Task: estimate the PET-MAD-S 1.6+D3(BJ) (machine-learned potential) result for Bi2TeSe (No. 156).
Answer: Hill-averaged shear modulus GH 15.07 GPa, aggregate Young's modulus Y (VRH) 38.94 GPa, elastic tensor component C11 64.75 GPa, elastic tensor component C12 22.66 GPa, elastic tensor component C13 23.63 GPa and elastic tensor component C33 31.18 GPa

Q: What does WC give for the (001) surface of C54 TiSi2 (No. 70) (8.6 Å thin film)?
A: The density of electronic states g(E) within roughly 0.2 eV on either side of the Fermi level is 0.800 states/eV per atom.

Q: What does DFT-LDA give for the (11-20) surface of InGa4P5 (No. 160) (7.8 Å thin film) (remark: doubtful: it includes the strain energy of another functional's geometry)?
A: The surface energy σ is 0.9 J/m^2.

Task: estimate the GGA-PBEsol result for the (10-10) surface of CrF3 (No. 167) (5.7 Å thin film).
Answer: E_vac − E_VBM 6.3 eV

Q: What does TPSS give for InGa2Al3P6 (No. 157)?
A: The hole eff. mass (directional harmonic avg.) is 0.323 m_0.

Q: What does GGA-PBE give for a neutral Ta vacancy (VTa) in K3Ta2NbO9 (No. 164) (supercell of 30 atoms) (remark: doubtful)?
A: The net spin magnetisation per cell is 4.999 Bohr magnetons.

Task: estimate the GGA-PBE result for a neutral Li vacancy (VLi) in Li2MgMn3O8 (No. 166) (supercell of 28 atoms).
Answer: average nearest-neighbor outward relaxation at the defect site 0.047 angstrom and greatest distance moved by any host atom 0.067 angstrom

Q: What does GGA-PBEsol give for the (11-20) surface of BaTlSiH (P3m1) (4.5 Å film)?
A: The surface energy σ is 0.8 J/m^2.

Q: What does MACE-MPA-0 (machine-learned potential) give for the (100) surface of PtNiGe (No. 59) (4.2 Å thin film)?
A: The surface energy σ is 1.2 J/m^2.

Task: estimate the GGA-PBEsol result for a Si substitutional on Sb (SiSb) in a sheet of GeBiSbTe4 (sublattice concentration 1/4).
Answer: cell parameter a 4.186 angstrom, vertical distance between the top and bottom atoms 11.05 angstrom, mean dopant-site bond length (CN = 6) 2.901 angstrom and change in the in-plane area per atom -1.488 %

Q: What does GFN1-xTB (tight binding) give for NbWS2Se2 (No. 187)?
A: The average volume per atom is 17 Å3/atom.

Q: What does GGA-PBEsol give for the (111) surface of Cu (No. 225) (16.5 Å thin film)?
A: The density of electronic states g(E) within roughly 0.2 eV on either side of the Fermi level is 0.309 states/eV per atom.

Q: What does HSE06@PBE give for a (11-20) thin film of CdZnS2 (approximately 8 Å thick, indexed in the ordered unit cell, with Te on the outermost S sites)?
A: The theoretical lowest direct bandgap is 3.118 eV.

Q: What does GGA-PBE give for L11 CoPt (R-3m)?
A: The E_f is 0.0 eV/atom.
Experiment gives CoPt (P4/mmm) a formation enthalpy of -25 kJ/mol (thermochemical compilation).

Q: What does r²SCAN give for Hf2PtCu (No. 123)?
A: The average volume per atom is 17 Å3/atom.

Task: estimate the GGA-PBE result for the (11-20) surface of CuInO2 (No. 160) (3.5 Å thin film).
Answer: mean distance to the closest neighbouring atom 1.961 angstrom, extent of the slab's atomic coordinates along the surface normal 2.192 angstrom and closest atom–atom distance 1.887 angstrom

Q: What does GGA-PBEsol give for Mg6SiSn2 (No. 71) (remark: doubtful: it includes the strain energy of another functional's geometry)?
A: The E_f is -0.2 eV/atom.

Task: estimate the PBE0@PBE result for the (100) surface of Al2SeS (No. 31) (11.2 Å thin film).
Answer: electron affinity 3.5 eV

Task: estimate the PET-OMat-S (machine-learned potential) result for a neutral N vacancy (VN) in WN (No. 156) (36-atom simulation cell, N-rich chemical potentials).
Answer: energy of formation 1.7 eV

Q: What does GGA-PBEsol give for Fe (No. 63) (remark: doubtful)?
A: The average volume per atom is 10 Å3/atom.
When Fe (Im-3m) is measured, the volume is 11.76 Å³/atom (298 K, diffraction).

Q: What does GGA-PBE give for KFeSe2 (No. 15)?
A: The largest atomic spin magnetic moment is 3.226 Bohr magnetons.
In experiments on KFeSe2 (C2/c), the ordered moment is 3 μB (for Fe, moment perpendicular to chain).

Task: estimate the GGA-PBE result for beta′-AgZn.
Answer: cell parameter a 3.184 angstrom, mass density 8.911 g cm⁻³, mean distance to the closest neighbouring atom 2.758 angstrom and average bond length from Ag to its 8 closest atoms 2.758 angstrom
Experimentally, AgZn (Pm-3m) has a = 3.162 Å (CsCl type (B2)).

Q: What does GGA-PBE give for an O substitutional on N (ON) in Zr4C3N (No. 166) (sublattice concentration 1/4)?
A: The density of electronic states g(E) within roughly 0.4 eV on either side of the Fermi level is 0.197 states/eV per atom.

Task: estimate the PBEsol+D3 result for Ga10AlSbP12 (No. 1) (remark: doubtful: the gap is so narrow that the bands may be inverted).
Answer: CBM effective mass 0.55 m_0